DFT results

Sr4V2TlO9 (No. 42) by PBE+U -> largest spin moment on one atom 0.830 μB
MoZrN2 (No. 123) by PET-OMat-S (machine-learned potential) -> bulk modulus 272 GPa
In2GaP2As (No. 44) by TPSS -> calculated smallest direct gap 0.706 eV
HfGeO4 (I-4m2), at 6 GPa by AM05 (remark: without LO-TO splitting) -> top optical phonon 770 cm-1
MgZnGe2O4 (No. 8) by MACE-MPA-0 (machine-learned potential) -> highest zone-centre vibration of the computed cell 565.1 cm⁻¹, energy relative to the Pm order with 50% unlike pairs 8.495 meV/atom
CsBr2F (P4/mmm) by revTPSS (remark: without LO-TO splitting) -> top optical phonon 268 cm-1
LaLi2InO4 (No. 12), pressure: 10 GPa by PBEsol -> density 6.100 g/cm³, mean distance to the nearest neighbour 2.079 Å, mean distance from the In site to its 6 nearest neighbours 2.183 Å
V3Mn3Sn2 (No. 187) by PET-OMat-S (machine-learned potential) -> lowest optical phonon at the zone centre (negative if imaginary) 96.50 cm⁻¹
CoNiGeSi (Pmm2), -2% biaxial strain in the (100) plane by r2SCAN -> longest distance from Co to its first shell of neighbours 3.074 Å, strain normal to the (100) plane 3.728 %
SrCaZr2O6 (No. 121) by PBEsol -> mean electron mass 0.90 m_e
Lu2FeIn3 (No. 194) by PBE -> energy of formation -0.2 eV/atom
Ga3LuO6 (R3) by PBE0@PBE -> calculated band gap 5.1 eV
body-centered cubic molybdenum, pressure: 20 GPa by MEAM (force field) -> volume 15 Å³/atom; vs measured: Mo (Im-3m) at ambient pressure: volume 15.58 Å³/atom (diffraction)
Na2MnC2O6 (No. 14) by PBE+U -> net moment 0.0 μB/atom
sodium bismuth sulfide (No. 123), pressure: 1 GPa by PW91 -> calculated band gap 0.0 eV; vs measured: NaBiS2 (alloy, Fm-3m): band gap 1.4 eV (nanostructure, optical absorption)
Mg7La (No. 123) by r2SCAN -> density of states at the Fermi level 0.492 states/eV per atom, shear modulus (Hill average) 25.59 GPa, Young's modulus (Hill average) 62.62 GPa, elastic constant C11 80.09 GPa, elastic constant C12 7.12 GPa, elastic constant C13 28.03 GPa